W₂SiGe [Cmmm], fixed Ti₂SiGe cell; PBEsol; computed band gap E_g: 0.0 eV
Sn2GeSi2C [Cm]; PET-OMAD-S (machine-learned potential); maximum zone-centre vibrational frequency of the computational cell: 765.1 cm⁻¹; mixing energy relative to Ge₃Si₂C and Sn₃Si₂C in the Imm2 structure: 81.39 meV atom⁻¹
intermetallic CaLaTi₄Ir₆ [I4/mmm]; SCAN+rVV10; formation energy from the elements: -0.9 eV atom⁻¹
Mg₂Zn₃S₃Se₂ [Cm]; r2SCAN; computed band gap E_g: 2.7 eV
intermetallic ScHfGa₆ [P4/mmm]; MS2; formation energy from the elements: -0.5 eV atom⁻¹
barium gold silicide BaAu₃Si [R3m]; r2SCAN; crystallographic density D_x: 10.77 g cm⁻³; average distance from each atom to its closest neighbor: 2.627 Å; lattice parameter a: 6.802 Å; unit-cell parameter c: 8.736 Å; shortest interatomic distance involving Au: 2.429 Å
Ti₃S₂Se₃Te [P3m1], shear strain of +5.4% between the [112̄0] and [11̄00] directions; r2SCAN+rVV10; density of states within about 0.2 eV of the Fermi energy: 0.302 states/eV per atom; strain energy per atom: 9.558 meV atom⁻¹; shear stress component: 2.440 GPa
titanium nitride TiN [P6₃/mmc]; HSE06; density of states within about 0.2 eV of the Fermi energy: 0.358 states/eV per atom; average electron speed at the Fermi level: 6.657 10⁵ m/s
intermetallic Sc₃Pb [P6₃/mmc]; PBEsol; lowest zone-center optical phonon frequency (negative if imaginary): 74.50 cm⁻¹
In₃GaN₂As₂ [Cm]; PBEsol; volume: 20 Å^3/atom
LaW2SiGeC [P4mm]; r2SCAN; density of states within about 0.4 eV of the Fermi energy: 0.389 states/eV per atom; maximum zone-centre vibrational frequency of the computational cell: 732.2 cm⁻¹; mixing energy relative to LaW₂Si₂C and LaW₂Ge₂C in the P4/mmm structure: -7.653 meV atom⁻¹
K2AuCl4 [P4/mmm]; optB88-vdW; polycrystalline shear modulus in the Voigt-Reuss-Hill approximation: 9.56 GPa; Young's modulus (Voigt–Reuss–Hill average): 24.12 GPa; elastic stiffness coefficient c11: 35.03 GPa; elastic stiffness coefficient c12: 10.52 GPa; elastic stiffness coefficient c13: 8.57 GPa; elastic stiffness coefficient c33: 27.66 GPa
tantalum cobalt silicide Ta₄CoSi [I422]; vdW-DF3-opt2; volume: 16 Å^3/atom
CsK₂ScP₂O₈ [P3̄m1], -1.2% strain applied along the [112̄0] axis; PBEsol; volume: 15 Å^3/atom; vs experiment: unstrained CsK2ScP2O8 (P-3m1): volume = 14.72 Å³/atom (293 K, diffraction)
intermetallic TaRhNi₂ [P4/mmm]; r2SCAN; volume: 13 Å^3/atom
yttrium silicide YSi₂ [P6/mmm]; PBEsol; crystallographic density D_x: 4.316 g cm⁻³; average distance from each atom to its closest neighbor: 2.584 Å; lattice parameter a: 4.072 Å; unit-cell parameter c: 3.887 Å; mean Y-site bond distance (CN = 6): 3.050 Å; vs experiment: density = 4.265 g/cm³ (hexagonal, X-ray), a = 3.85, c = 4.14 Å (diffraction)
ScZrW4 [F-43m], -0.75% biaxial strain in the (111) plane; HSE06; volume: 18 Å^3/atom
intermetallic Mg₃Sc₂Ru [P4/mmm]; HSE06; density of states within about 0.2 eV of the Fermi energy: 0.361 states/eV per atom
In₂At₃ [I4₁/amd]; HSE06; volume: 42 Å^3/atom
Al₂CO [R3̄m]; PET-OMAD-S+D3(BJ) (machine-learned potential); lowest zone-center optical phonon frequency (negative if imaginary): 146.7 cm⁻¹; lattice thermal conductivity (κ_xx + κ_yy + κ_zz)/3 at room temperature: 19.22 W/m-K; κ_ph(300 K) perpendicular to the c axis: 20.50 W/m-K; lattice thermal conductivity in the c direction at room temperature: 16.66 W/m-K; average lattice thermal conductivity of the isotopically pure crystal at room temperature: 19.24 W/m-K
iron gallium sulfide FeGa₂S₄ [P3̄m1]; MN12-SX; computed minimum direct band gap: 2.912 eV
potassium sulfide KS [P6̄m2]; HSE06; computed band gap E_g: 2.5 eV
rhodium silver telluride RhAgTe₄ [P2/m]; HSE06; density of states within about 0.4 eV of the Fermi energy: 0.252 states/eV per atom
Hf₂S₃Se [Pm]; DD-PBE0; computed band gap E_g: 1.5 eV